DFT results

Hf3Pb3SrTeO13 (R3m), without spin polarization by DFT-r2SCAN => shear modulus of elasticity 72.9 GPa, E 181 GPa
Ga2Mn (P4/mmm) by DFT-r2SCAN => density 6.59 g/cm3, E_hull (compound itself excluded from the hull) 20 meV/atom, cohesive energy 3.13 eV per atom, DOS(EF) 0.50 per eV per atom
zinc blende HgSe by r2SCAN+rVV10 => volume per atom 29 Å3/atom; vs measured: volume = 28.07 Å³/atom (diffraction)
WC-type ZrTe by DFT-r2SCAN => formation energy -1.0 eV per atom
V3Ta2C4(101) surface (C2/m) by DFT-r2SCAN => workfunction 4.2 eV
GaNaP (P-3m1) by DFT-r2SCAN => volume per atom 24 Å3/atom
BaGeSe3 (Cmce) by r2SCAN+rVV10 => bulk modulus B 36 GPa
LiBC4N4 (P-43m), (110) surface by DFT-r2SCAN => surface energy 0.2 J/m2
CaAs2O6 (P-31m) by DFT-r2SCAN => volume per atom 11 Å3/atom
spinel CdFe2O4 (Fd-3m) by r2SCAN+U => magnetic moment per atom 0.0 Bohr magnetons per atom
BeNa3H5 (I4/mcm) by DFT-HSE06 => calculated minimum direct band gap 5.63 eV
La2ZnPtO6 (P21/c) by DFT-HSE06 => calculated band-gap energy 3.4 eV
Ta3AlO9 (P-6c2) by an optimally tuned hybrid with spin-orbit coupling => calculated band-gap energy 7.3 eV
MgBaSi (P4/nmm) by r2SCAN, quasi-harmonic to first order => mean linear thermal expansion coefficient at 300 K from r2SCAN 15.4 ppm/°C, r²SCAN mean coefficient of linear thermal expansion (CLTE) between 300 and 1000 K 16.0 ppm/°C, thermodynamic Gruneisen parameter γth at T = 300 K from the r2SCAN meta-GGA 1.19, r2SCAN thermal pressure coefficient at 300 K 1.62 MPa/K, linear thermal expansion coefficient along the a axis at 300 K (r2SCAN) 16.4 ppm/°C, r2SCAN b-axis CTE at 300 K 16.4 ppm/°C
WZr3N4 (Pm-3m) by DFT-r2SCAN => formation energy -1.4 eV per atom
Ti10Al3Sb3 (P-62m), (10-12) surface by DFT-r2SCAN => workfunction 4.2 eV